With PBE, we obtain for potassium fluoroborate (KBF$_4$) (I$\bar{4}$) a volume of 15 Å³ per atom. In experiments on KBF4 (Pnma), the volume is 11.61 Å³/atom (diffraction). With r²SCAN+U, we obtain for Rb2ScCrF6 (Fm-3m) an energy of formation of -3.2 eV per atom. Calculations on YPt2Ga (Cmcm) with r2SCAN yield an energy of formation of -1.1 eV per atom. Calculations on CsRuO3F3 (R3) with r²SCAN+rVV10 yield an energy of formation of -1.6 eV per atom.